DFT results

* Ag2CdSiS4 in Pmn21, +1.6% biaxial strain in the (010) plane, other dimensions held: HSE06 lowest optical phonon at the zone centre (negative if imaginary) 36.88 cm⁻¹
* rocksalt hafnium carbide in Fm-3m, +2% biaxial strain in the (111) plane: PET-OMAD-S (machine-learned potential) energy relative to the unstrained cell 13.19 meV/atom, mean in-plane stress, positive in tension 8.710 GPa
* Cs4AuCuAs2 in C2/m, +1.5% uniaxial strain along [100]: HISS computed band gap 1.70 eV
* TiIrRhCd in I-4m2, on the lattice of TiIrRhIn: HSE06 density of states within about 0.2 eV of the Fermi level 0.318 states/eV per atom, mean Fermi velocity 7.323 10⁵ m/s
* SrCdF4 in Cmc21: PBEsol mean electronic relative permittivity 2.441, long-wavelength refractive index (mean over directions) 1.562
* MgMoN2 in P63/mmc: HSE03 computed band gap 1.11 eV
* Si2CN4 in Aea2, +1% biaxial strain in the (001) plane: r²SCAN lattice constant a 5.523 Å, lattice constant b 14.06 Å, lattice constant c 4.828 Å, density 2.200 g/cm³, mean distance to the nearest neighbour 1.496 Å, shortest distance from Si to its first shell of neighbours 1.702 Å [experiment: Si2CN4 (Aea2): a = 5.44, b = 13.58, c = 4.81 Å (powder, diffraction, on the paper's own axes)]
* Fe3Ge in Pm-3m: LDA lowest optical phonon at the zone centre (negative if imaginary) 163.5 cm⁻¹
* Al4PAsSb2 in Amm2: PBEsol longitudinal speed of sound in a polycrystal 5.412 km/s, transverse speed of sound in a polycrystal 3.026 km/s, elastic Debye temperature 342.2 K
* CaZn3W4O16 in P2: r²SCAN volume 11.5 Å³ per atom
* Mo2AlRh in Cmmm: PET-OMat-S (machine-learned potential) lowest optical phonon at the zone centre (negative if imaginary) 48.26 cm⁻¹
* GaAl2N3 in Immm, at 4 GPa: PBEsol computed band gap 2.75 eV [experiment: GaAl2N3 (alloy, P63mc): band gap 4.87 eV (film, optical transmittance and reflectance)]
* Y2CN2O2 in P63/mmc, +2.25% uniaxial strain along [0001], other dimensions held: PBEsol (remark: without LO-TO splitting) top optical phonon 2178 cm⁻¹
* YPt2Ge2 in I4/mmm: HSE06 (remark: without LO-TO splitting) top optical phonon 277 cm⁻¹
* ordered Ba0.5Ca0.5Se0.5S0.5 in P1: HSE06 volume 29.4 Å³ per atom
* ordered Ga0.4Al0.6As0.4Sb0.6 in R3m, at 1.5 GPa: HSE06 computed smallest direct gap 1.145 eV
* Hf3TaN4 in Pmm2, +2.25% uniaxial strain along [100], other dimensions held: HSE06 density of states within about 0.2 eV of the Fermi level 0.273 states/eV per atom
* RaSrS2 in R-3m: PET-MAD-S 1.6+D3(BJ) (machine-learned potential) volume 30.9 Å³ per atom
* Cu2Al3 in P-3m1, on the lattice of Ru2Al3: HSE06 computed band gap 0.00 eV
* Zr3AgZn2 in P4/mmm, +1.6% biaxial strain in the (001) plane: r²SCAN strain normal to the (001) plane -2.355 %
* TiFeCoSi in F-43m, -0.75% biaxial strain in the (001) plane: r²SCAN (remark: without LO-TO splitting) top optical phonon 348 cm⁻¹
* Au2MnZrSe4 in Fmm2: PBEsol+SOC net moment 0.00 μB per atom
* CaPtSiGe2 in I4mm, -1.2% biaxial strain in the (110) plane: HISS lowest optical phonon at the zone centre (negative if imaginary) 109.0 cm⁻¹
* Sc2B3C in Imm2: r²SCAN density 3.934 g/cm³, mean distance to the nearest neighbour 1.979 Å, lattice constant a 3.030 Å, lattice constant b 7.124 Å, lattice constant c 5.254 Å, mean distance from the Sc site to its 12 nearest neighbours 2.497 Å